Calculated properties

compound	symmetry	system	method	result	expt.
Na2PbCdCl6	R3	neutral Na vacancy (site 1 of 2), 30-atom cell	r2SCANh	calculated largest eigenvalue gap in the neighborhood of the Fermi level 3.780 eV; calculated energy separation between the highest filled and lowest empty states 0.388 eV; net spin magnetisation per cell 1 μ_B; maximum site-projected spin moment 0.172 μ_B	-
ordered ZnSn₀.₅Ge₀.₅P₂	I4̄, no. 82	Zn-site Cd (Cd_Zn) (site 2 of 2), on 1 of 10 sublattice sites	PBEsol	calculated largest eigenvalue gap in the neighborhood of the Fermi level 1.044 eV; calculated energy separation between the highest filled and lowest empty states 1.044 eV	-
rhombohedral Ba₂BiTaO₆	-	neutral O self-interstitial (Oᵢ), 40-atom supercell	PBEsol	calculated largest eigenvalue gap in the neighborhood of the Fermi level 2.612 eV; calculated energy separation between the highest filled and lowest empty states 2.612 eV	Ba2BiTaO6 (R-3): band gap 3.2 eV (film, 40 nm, optical absorption)
CdHgSTe	R3m	-	r2SCAN0	calculated largest eigenvalue gap in the neighborhood of the Fermi level 0.640 eV; calculated energy separation between the highest filled and lowest empty states 0.640 eV	-